Computed values

## ferroelectric LiTaO3, +1.2% biaxial strain in the (0001) plane
PET-OMat-S (machine-learned potential) results
energy relative to the unstrained cell: 2.040 meV/atom
mean in-plane stress, positive in tension: 2.476 GPa

## Ge1 S4 Sb2 (space group R3m)
DFT-LDA results
remark: doubtful: the gap is so narrow that the bands may be inverted
mean electron effective mass: 0.15 electron masses

## B2 AlRu (space group Pm-3m)
r2SCAN meta-GGA results
density of states within about 0.2 eV of the Fermi level: 0.747 states/eV per atom
mean Fermi velocity: 5.870 10⁵ m/s

## Ir
DFT (PBE) results
lattice constant a: 3.872 Å
density: 21.99 g/cm³
mean distance to the nearest neighbour: 2.738 Å
shortest distance from Ir to another atom: 2.738 Å
measured: a = 3.84 Å (fcc, 298 K), density = 22.4 g/cm³ (from specific gravity)

## Te2 W1, nanosheet
DFT (PBEsol) results
computed smallest direct gap: 1.204 eV

## Al1 As1 Ta1 (space group C2), on the lattice of TaGaAs
DFT (PBEsol) results
density of states within about 0.2 eV of the Fermi level: 0.471 states/eV per atom

## Fe1 Ga2 Ge2 Mo1 (space group P-4m2), +0.8% uniaxial strain along [100]
PET-OMat-S (machine-learned potential) results
energy relative to the unstrained cell: 0.200 meV/atom
uniaxial stress, positive in tension: 0.444 GPa

## K2 Nb1 O6 Ta1 (space group R3m), -2.25% biaxial strain in the (0001) plane, other dimensions held
rev-vdW-DF2 results
energy relative to the unstrained cell: 18.01 meV/atom
mean in-plane stress, positive in tension: -10.15 GPa

## Bi2 Cr1 V1 (space group P-3m1), +1.6% biaxial strain in the (0001) plane, other dimensions held
SevenNet-0 (machine-learned potential) results
remark: doubtful: it relaxed to a cell whose proportions differ from the given one's by over 8%
energy relative to the unstrained cell: 4.508 meV/atom
mean in-plane stress, positive in tension: 1.913 GPa

## GaAlO3 (space group R3c), +0.8% uniaxial strain along [0001]
DFT (PBEsol) results
mean electron effective mass: 0.33 electron masses

## Bi2O2Se (space group I4/mmm), +2.4% biaxial strain in the (110) plane
DFT (PBEsol) results
volume: 19 Å³ per atom
measured: unstrained Bi2O2Se (I4/mmm): volume = 18.49 Å³/atom (diffraction)

## Ga1 N3 Sc2 (space group I4/mmm)
DFT (PBE) results
bulk modulus: 194 GPa

## CuAu-I ordered InGaAs2 (space group P-4m2)
DFT (PBE) results
lattice constant a: 4.219 Å
lattice constant c: 5.986 Å
density: 5.211 g/cm³
mean distance to the nearest neighbour: 2.557 Å
shortest distance from In to its first shell of neighbours: 2.650 Å
longest distance from In to its first shell of neighbours: 2.650 Å

## Cu6 In1 Sn1 (space group P4/mmm)
DFT (PBE) results
volume: 15 Å³ per atom

## Mg3Y2P4 (space group P-43m)
r2SCAN meta-GGA results
mean electron effective mass: 0.44 electron masses

## Al2 In1 O6 Sc1 (space group P-3m1)
GW (G0W0 from PBE) results
computed smallest direct gap: 4.947 eV